First-principles data

We ran r2SCAN meta-GGA on glaserite-type V2YK3O8 and found that its volume is 16.3 Å³ per atom. Experimentally, it has a volume of 16.37 Å³/atom (293 K, diffraction). When beta-tin [I41/amd, No. 141] (-0.5% uniaxial strain along [001]) is calculated with DFT-LDA, the lowest optical phonon at the zone centre (negative if imaginary) is 47.50 cm⁻¹. We ran r2SCAN+SOC on tetragonal CdNiCo2N [P4/mmm, No. 123] (on the lattice of Co2NiZnN) and found that its magnetic moment is 0.59 μB per atom. We ran HSE06 hybrid DFT on monoclinic AuBO2 [C2/m, No. 12] (on the lattice of AgBO2) and found that its theoretical smallest direct gap is 2.495 eV. When orthorhombic ZnMg2O3 [Cmcm, No. 63] is calculated with r2SCAN meta-GGA, the lattice constant a is 4.221 Å, the lattice constant b is 12.69 Å, the lattice constant c is 4.221 Å, the density is 4.758 g/cm³ and the mean distance to the nearest neighbour is 2.094 Å. When orthorhombic PdSbAs [Pmn21, No. 31] (+1.6% biaxial strain in the (001) plane) is calculated with PBEsol+DMFT, the largest lasting moment of a d shell in the paramagnet is 0.021 μB, the largest instantaneous moment of a d shell is 0.820 μB and the mass enhancement of the quasiparticles is 1.012. When cubic AlCuPtTi [F-43m, No. 216] is calculated with EAM (force field) (remark: without LO-TO splitting), the highest zone-center phonon is 235 cm⁻¹. When orthorhombic VFeAg2S4 [Amm2, No. 38] is calculated with r2SCAN meta-GGA (remark: not the ground state), the Poisson's ratio (Hill average) is 0.403, the longitudinal speed of sound in a polycrystal is 4.380 km/s, the transverse speed of sound in a polycrystal is 1.770 km/s and the elastic Debye temperature is 215.4 K.